When α-yttrium fluorosulfide (P4/nmm, tetragonal) is calculated with DFT (r2SCAN), the calculated lowest direct band-gap energy E_dir is 1.770 eV. When rhombohedral AgCuCl₆ (R3̄, rhombohedral) is calculated with PBEsol+DMFT, the largest long-lived d-shell local moment in the paramagnetic state is 0.004 Bohr magnetons and the largest instantaneous d-electron local moment is 0.294 Bohr magnetons. When monoclinic SnGePb₄ (Cm, monoclinic) (under uniaxial strain of -2% in the [010] direction) is calculated with DFT (r2SCAN), the mean atomic volume is 37.1 Å³/atom. When tetragonal BaNdV₂O₅ (P4/mmm, tetragonal) is calculated with DFT (PBEsol), the magnetization M is 0.40 Bohr magnetons per atom. We ran DFT (r2SCAN) on tetragonal FeNi₄Zn₃ (P4/mmm, tetragonal) and found that its DOS near EF (about ±0.2 eV) is 0.462 states/eV per atom, its spin polarization P close to the Fermi level is -35.12 % and its largest single-site spin moment (m_max) is 3.106 Bohr magnetons. When trigonal Cs₂LiCrH₆ (P3̄m1, trigonal) (at the lattice parameters of Rb₂LiCrH₆) is calculated with CAM-B3LYP, the magnetization M is 0.30 Bohr magnetons per atom. When Ba3RuFe2O9 (P-3m1) is calculated with DFT (LDA), the DOS near EF (about ±0.4 eV) is 0.480 states/eV per atom, the spin polarization P close to the Fermi level is 22.08 % and the largest single-site spin moment (m_max) is 2.922 Bohr magnetons. We ran HSE06+D3 on monoclinic Nb₂S₉ (C2/c, monoclinic) and found that its calculated E_gap is 2.16 eV. When PdAg (P21/m) is calculated with DFT (r2SCAN), the transverse sound velocity vt of the polycrystalline aggregate is 1.918 km s⁻¹ and the θD^el is 255.1 K. When FeNi2Al3 (P4/mmm) is calculated with TASK, the DOS near EF (about ±0.4 eV) is 0.465 states/eV per atom. When monoclinic MgZn₂Te₃ (Cm, monoclinic) is calculated with DFT (PBEsol), the mean atomic volume is 29.7 Å³/atom. When tetragonal Tl₂CdTiS₄ (I4̄2m, tetragonal) is calculated with DFT (PBEsol), the mean atomic volume is 23.8 Å³/atom. We ran DFT (PBEsol) on rhombohedral Ta₅Cd₂C₃ (R3̄m, rhombohedral) and found that its ΔEf is -0.44 eV/atom. When hexagonal Hf₄CdC₂As (P6̄m2, hexagonal) is calculated with SCAN, the reflectance at 589 nm is 45.27 %, the extinction coefficient at 589 nm is 2.444, the real part of the complex refractive index at 193 nm is 2.119 and the extinction coefficient at 193 nm is 1.896. When tetragonal MnAl₂ (P4/mmm, tetragonal) (120° spiral magnetic order) is calculated with DFT (LDA) (remark: doubtful), the largest single-site spin moment (m_max) is 0.033 Bohr magnetons and the E − E(FM start) is 12.73 meV per Mn atom. When monoclinic Ga₃Al₃Sb₂PAs₃ (Cm, monoclinic) (+3% strain along [100], no Poisson relaxation) is calculated with optB88-vdW, the harmonic average of the effective mass of holes over crystal directions is 0.145 mₑ. We ran TASK on monoclinic SrCaSCl₂ (P2/m, monoclinic) and found that its harmonic average of the effective mass of holes over crystal directions is 1.453 mₑ. When NaCl-type scandium monoselenide ((111) plane strained biaxially by -1.5%) is calculated with SevenNet-0 (machine-learned potential), the ΔE vs. the undeformed cell is 1.972 meV atom⁻¹ and the half-trace of the in-plane stress tensor (compression negative) is -1.013 GPa. When trigonal In₂Al₄As₅P (P3m1, trigonal) is calculated with evGW0@r2SCAN, the calculated lowest direct band-gap energy E_dir is 1.932 eV. We ran DD-RSH-CAM on rhombohedral MgCdSeTe (R3m, rhombohedral) (+2% biaxial strain parallel to (101̄0), zero out-of-plane strain) and found that its calculated E_gap is 1.88 eV. When triclinic IAtCl₂ (P1̄, triclinic) is calculated with ωB97X, the calculated lowest direct band-gap energy E_dir is 5.487 eV. When rhombohedral BiAlO₃ ((112̄0) plane strained biaxially by +1%) is calculated with DFT (PBEsol), the mean atomic volume is 11.2 Å³/atom. When SnH2F2 (C2/c) (at 1 GPa) is calculated with r2SCAN+D3(BJ) (remark: doubtful), the harmonic average of the effective mass of holes over crystal directions is 0.882 mₑ. When wurtzite gallium phosphide (P6₃mc, hexagonal) is calculated with DFT (r2SCAN), the mean atomic volume is 20.2 Å³/atom. In the lab, GaP (F-43m) shows a volume of 20.24 Å³/atom (diffraction). When Ti₂AlC MAX phase (P6₃/mmc, hexagonal) (under uniaxial strain of -3% in the [11̄00] direction) is calculated with DFT (r2SCAN), the mean atomic volume is 13.6 Å³/atom. When monoclinic Hf₅Ir (C2/m, monoclinic) (at the lattice parameters of Ta₅Ir) is calculated with DFT (PBEsol), the θD^el is 230.1 K. When orthorhombic PuSn₂ (Cmmm, orthorhombic) is calculated with DFT (PBEsol) (remark: doubtful), the ΔEf is -0.37 eV/atom. When hexagonal lanthanum oxide (P3̄m1, trigonal) ([0001], [11̄00] shear strain component = +3.6%) is calculated with DFT (PBEsol) (remark: doubtful), the average electron effective mass is 1.28 mₑ. When monoclinic K₂LiCuPbO₄ (Cm, monoclinic) is calculated with MACE-MPA-0 (machine-learned potential) (remark: without LO-TO splitting), the top zone-centre optical mode is 522 cm⁻¹. We ran hybrid DFT (HSE06) on antiferroelectric potassium cyanide and found that its mean atomic volume is 23.1 Å³/atom. We ran optB86b-vdW on trigonal Ca₃FeNb₂O₉ (P3̄m1, trigonal) and found that its DOS near EF (about ±0.4 eV) is 0.363 states/eV per atom, its spin polarization P close to the Fermi level is -4.68 % and its largest single-site spin moment (m_max) is 2.014 Bohr magnetons. We ran DFT (PBEsol) on trigonal Ba₃MnSb₂O₆ (P3̄m1, trigonal) (under 3 GPa pressure) and found that its magnetization M is 0.36 Bohr magnetons per atom.